DFT results

compound, symmetry, system, theory, remark, result, lab value
ClK, P63/mmc, -, LDA, without LO-TO splitting, highest phonon wavenumber at q = 0 (without LO–TO splitting) 181 1/cm, ClK (Fm-3m): highest zone-centre phonon 145.4 cm⁻¹
Sn3GeTe4, Pm-3m, -, PBEsol, doubtful: the cell and its end members may not have kept one structure, ΔH_mix relative to SnTe (Fm-3m) and GeTe (Fm-3m) 19.99 meV atom⁻¹, -
GaY2Ag, Fm-3m, -, PET-OMAD-S (machine-learned potential), -, volume per atom 22.6 Å³ per atom, -
Mg2Cu3P, R-3m, -, MACE-MPA-0 (machine-learned potential), -, K0 88 GPa, -
AlB2Ga2N5, Imm2, -, SCAN, doubtful, direction-averaged hole mass mh (harmonic mean) 0.790 m_e, -
Ca2PF, Pmmn, -, r²SCAN, -, lowest ω_opt(Γ) (< 0 if imaginary) 97.47 1/cm, -
Ga2PdPtTi2, P-6m2, at 4 GPa, r²SCAN, -, volume per atom 14.8 Å³ per atom, -
MoNb2W, C2/m, -, r²SCAN, -, electrical resistivity at 300 K 5.4 μΩ·cm, -
Mg3ZnTe4, P-43m, "+4.5% biaxial strain in the (111) plane, other dimensions held", r²SCAN, -, "strain energy 35.23 meV atom⁻¹; average in-plane normal stress (+ tensile, − compressive) 3.509 GPa", -
Al6TiZr, P-6m2, -, MS1, -, DOS near EF (about ±0.2 eV) 0.521 states/eV per atom, -
AgAuC2Ir2Lu4, I4/mmm, "+3.38% shear, axes [100] and [001]", MACE-MPA-0 (machine-learned potential), -, strain energy 2.373 meV atom⁻¹; shearing stress 1.250 GPa, -
AlAsHRb, P3m1, -, PBEsol, -, K0 35 GPa, -
AlGaSe5, I-4, -, SevenNet-0 (machine-learned potential), -, volume per atom 26.5 Å³ per atom, -
wurtzite SZn, -, "uniaxially strained by -2.4% along [11-20], zero transverse strain", DD-RSH-CAM, -, theoretical band gap Eg 4.03 eV, "unstrained SZn (2H, P63mc): band gap 3.91 eV (2 K, gap at Gamma)"
AlCoIrNi, Pmmm, -, PBEsol+SOC, -, DOS near EF (about ±0.2 eV) 1.220 states/eV per atom; maximum local spin moment 1.054 μ_B; max. abs. orbital moment on a single atom 0.085 μ_B, -
Co6GaV3Zn2, Immm, -, PBEsol+DMFT, -, highest long-lived on-site d-electron moment in the paramagnetic (PM) phase 0.485 μ_B; highest instantaneous on-site magnetic moment of the d electrons 1.851 μ_B; mass enhancement m*/m 1.788, -